compound; symmetry; functional; calculated Eg (direct) [eV]; experiment
GeTe4; I-42d, No. 122; HSE06; 1.19; -
ZrSe2; Fd-3m, No. 227; HSE06; 0.57; ZrSe2 (P-3m1): smallest direct gap = 1.61 eV